Calculated properties

Zn5MgO6 in Cm, No. 8 | HSE06+D3(BJ)-ATM | computed largest gap near E_F: 2.891 eV | computed E_LUMO − E_HOMO: 2.891 eV
HgCdTe2 in R3m, No. 160, indium replacing mercury (InHg), 1 out of 7 | DFT (PBE) (remark: doubtful) | energy of substitution: -0.21 eV
Bi2SSe2 in R-3m, No. 166 | PBE+D3(BJ) | mean atomic volume: 27.1 Å³/atom
Sn2HfS6 in R-3, No. 148, isolated sheet, 2-layer | r2SCAN+rVV10 | electron affinity (EA): 5.86 eV
SrBaF4 in P4/mmm, No. 123 | HSE06@PBE | computed band gap E_g: 8.69 eV
ZnCd4MgSe6 in Pm, No. 6, chlorine replacing selenium (ClSe) (site 2 of 6), 1 out of 12 | MACE-MPA-0 (machine-learned potential) | energy of substitution: 0.00 eV
Al2GaInN4 in P-42m, No. 111, silicon replacing nitrogen (SiN), 1 out of 16 | DFT (PBE) | total spin moment m_s of the cell: 0.998 μ_B | maximum spin magnetic moment on a single atom: 0.166 μ_B
Ag2CuSn in Pmn21, (100) surface, 9.2 Å film | DFT (PBEsol) | mean nearest-neighbor separation: 2.765 angstrom | vertical distance between the film's topmost and bottommost nuclei: 7.126 angstrom | smallest interatomic separation: 2.666 angstrom
Ba2OS in P3m1, (11-20) surface, 6.9 Å film | DFT-LDA | ionisation energy: 4.04 eV
Sn3Hf2S7Se3 in P3m1, No. 156, phosphorus replacing sulfur (PS) (site 3 of 7), doped with 14.3% phosphorus | PBE+D3(BJ) | computed E_LUMO − E_HOMO: 0.000 eV
ZnCd4MgO6 in Cm, No. 8 | MACE-MPA-0 (machine-learned potential) | bulk modulus B_0: 132 GPa
PtTe in R-3m, No. 166, bromine replacing tellurium (BrTe), 1 out of 14 | rev-vdW-DF2 | density of electronic states g(E) within roughly 0.4 eV on either side of the Fermi level: 0.462 states/eV per atom
WP in P-6m2, No. 187 | PW91 | computed band gap E_g: 0.00 eV; vs experimental value: WP (Pnma): band gap = 0 eV (a metal, no gap)
rock salt BaS | DFT (PBEsol) | static dielectric constant: 14.9; vs experimental value: static permittivity = 11.3
Hf2As2BrI in Pmm2, No. 25, isolated sheet, 2-layer | PBE+D3(BJ) | mean nearest-neighbor separation: 2.705 angstrom | z_max − z_min of the atomic positions: 14.10 angstrom | mean interlayer d-spacing: 8.115 angstrom
Hg2Zn3S5 in R3m, (11-20) surface, 7.8 Å film | rVV10 | electron affinity (EA): 4.51 eV